Computed values

Calculations on the calcium zinc nitride Ca2ZnN2 (I4/mmm) (-1.2% uniaxial deformation along [110]) with optB88-vdW yield a strain-induced change in total energy of 1.107 meV atom⁻¹ and a uniaxial tensile stress (negative in compression) of -1.835 GPa.

With SevenNet-0 (machine-learned potential), we obtain for ordered Ti0.5Zr0.5O2 (R-3m) a volume of 10.4 Å³/atom.

Calculations on ordered WSe1.75S0.25 (Cm) ((001) biaxial strain, ε = -3%) with GFN1-xTB (tight binding) yield a calculated smallest direct gap of 1.382 eV.

Calculations on Pb2TiSnO6 (P4/mmm) with DFT (LDA) (remark: doubtful) yield an electron band mass of 0.68 m₀.

With DFT-PBEsol, we obtain for damiaoite (PtIn2) a lattice constant a of 6.373 Å, a density of 10.90 g/cc, an average nearest-neighbor distance of 2.760 Å, a shortest bond length from In to its first coordination sphere of 2.760 Å and a distance from indium to the furthest atom in its first coordination sphere of 2.760 Å. As measured, it has a = 6.36 Å (CaF2 type) and a density of 10.94 g/cm³ (damiaoite, given as specific gravity).

With DFT-PBE, we obtain for the lithium manganese vanadium oxide Li2MnV3O8 (R3m) (-0.5% uniaxial deformation along [0001]) (remark: doubtful: the gap is so narrow that the bands may be inverted) a direction-averaged hole mass m_h (harmonic mean) of 2.273 m₀.

Calculations on demicheleite-(Br) (BiSBr) (+0.75% uniaxial deformation along [010]) with PBE+D3(BJ) yield a direction-averaged hole mass m_h (harmonic mean) of 0.735 m₀, a strain-induced change in total energy of 0.212 meV atom⁻¹ and a uniaxial tensile stress (negative in compression) of 0.343 GPa.

With DFT-PBEsol, we obtain for the tantalum niobium oxide TaNbO5 (Pmn21) ((010) biaxial strain, ε = +1.5%) a strain-induced change in total energy of 8.533 meV atom⁻¹ and an average in-plane stress (σ_xx + σ_yy)/2 (tensile > 0) of 6.815 GPa.

Calculations on rutile TiO2 (P42/mnm) (+3.6% shear strain between [110] and [001]) with DFT-PBEsol (remark: doubtful) yield a lowest optical phonon frequency at Γ (imaginary shown as negative) of 36.17 cm^-1.

With MACE-MPA-0 (machine-learned potential), we obtain for the yttrium scandium indium nitride YSc2InN4 (P4/mmm) an enthalpy of formation of -1.27 eV per atom.

Calculations on L1₂-ordered AgPt3 with DFT-PBEsol yield a volume of 15.3 Å³/atom. In experiments on AgPt3 (Pm-3m), the volume is 14.83 Å³/atom (diffraction).

With GFN1-xTB (tight binding), we obtain for hcp Sn (P63/mmc) a volume of 20.0 Å³/atom. Experiment gives Sn (I41/amd) a volume of 27.05 Å³/atom (diffraction).

Calculations on PbSnCO (P3m1) with rev-vdW-DF2 yield a lowest optical phonon frequency at Γ (imaginary shown as negative) of 43.28 cm^-1.

With HSE06@PBE, we obtain for a freestanding sheet of Na2H6SnO6 a calculated smallest direct gap of 5.720 eV.

With DFT-PBEsol, we obtain for the strontium silicide Sr5Si3 (I4/mcm) (remark: doubtful) an electronic density of states near the Fermi level (within about 0.4 eV) of 0.486 states/eV per atom.

Calculations on the aluminum arsenide AlAs ((110) biaxial strain, ε = -1.5%) with DFT-PBEsol (remark: without LO-TO splitting) yield a highest phonon wavenumber at q = 0 (without LO–TO splitting) of 364 cm^-1. As measured, unstrained AlAs (zinc blende, F-43m) has a highest zone-centre phonon of 363 cm⁻¹ (Raman).

Calculations on GeSiN2O (P21) ((100) biaxial strain, ε = +0.75%) with PET-OMat-S (machine-learned potential) yield a strain-induced change in total energy of 1.064 meV atom⁻¹ and an average in-plane stress (σ_xx + σ_yy)/2 (tensile > 0) of 1.694 GPa.

With DFT-PBEsol, we obtain for Sn2Ge5Se7 (C2/m) (-3% uniaxial deformation along [001]) a strain-induced change in total energy of 3.876 meV atom⁻¹ and a uniaxial tensile stress (negative in compression) of -1.744 GPa.

With vdW-DF-cx, we obtain for the zirconium fluoride ZrF (Fm-3m) (at p = 10 GPa) a calculated energy gap of 0.00 eV.

With DFT (LDA), we obtain for ordered PbS0.375Se0.625 (Pm) (remark: doubtful: it includes the strain energy of another functional's geometry) an enthalpy of formation of -0.53 eV per atom.

Calculations on the sodium zinc oxide Na2ZnO2 (P21/c) with mBJ yield a calculated energy gap of 3.79 eV.

With DFT-r2SCAN, we obtain for zinc-blende ScN an electron band mass of 0.85 m₀.

With DFT-PBEsol, we obtain for ZrSi3O8 (C222) an enthalpy of formation of -2.73 eV per atom.

Calculations on the barium lead tin oxide Ba2PbSnO6 (Fm-3m) with DFT-r2SCAN (remark: doubtful) yield a VRH shear modulus G of 84.35 GPa, a VRH-averaged elastic modulus E of 206.5 GPa, a C11 of 246.6 GPa, a C12 of 63.63 GPa, a C44 of 79.89 GPa and a VRH Poisson's ratio of 0.224.

Calculations on the barium magnesium phosphide BaMg2P2 (P-3m1) ((10-10) biaxial strain, ε = +2.4%) with DFT-PBE yield a calculated smallest direct gap of 1.529 eV.

With DFT-PBEsol, we obtain for cassiterite (SnO2) a density of 6.829 g/cc, an average nearest-neighbor distance of 2.067 Å, a lattice constant a of 4.773 Å, a cell parameter along the c axis of 3.217 Å and an average distance from the Sn site to its 6 nearest neighbors of 2.071 Å. Experimentally, SnO2 (P42/mnm) has a density of 6.95 g/cm³ (298 K) and a = 4.74, c = 3.188 Å (rutile).

Calculations on MnPtGa (F-43m) (on the lattice of MnPtSb) with DFT-PBEsol yield an electronic density of states near the Fermi level (within about 0.2 eV) of 0.927 states/eV per atom, a mean Fermi speed of 3.609 10⁵ m/s, a spin polarization P close to the Fermi level of -51.93 % and a largest local magnetic moment (spin contribution) of 3.906 Bohr magnetons.

Calculations on ordered Al0.5Ga0.5As0.5P0.5 (Pmm2) ((010) biaxial strain, ε = +1.2%) with DFT-r2SCAN yield a direction-averaged hole mass m_h (harmonic mean) of 0.245 m₀, a strain-induced change in total energy of 3.434 meV atom⁻¹ and an average in-plane stress (σ_xx + σ_yy)/2 (tensile > 0) of 2.088 GPa.

Calculations on In2AlN2As (Pm) ((010) biaxial strain, ε = +0.8%) with DFT-r2SCAN yield an electronic density of states near the Fermi level (within about 0.4 eV) of 0.109 states/eV per atom.

Calculations on SrAu2Se4 (I41/a) with DFT-PBEsol (remark: doubtful: it includes the strain energy of another functional's geometry) yield an enthalpy of formation of -0.61 eV per atom.

With DFT-PBEsol, we obtain for tetragonal SrZrO3 ((001) biaxial strain, ε = +2.4%) (remark: doubtful) a strain-induced change in total energy of 13.26 meV atom⁻¹.

With DFT (LDA), we obtain for ordered PbS0.5Se0.5 (C2/m) (remark: doubtful: it includes the strain energy of another functional's geometry) an enthalpy of formation of -0.54 eV per atom.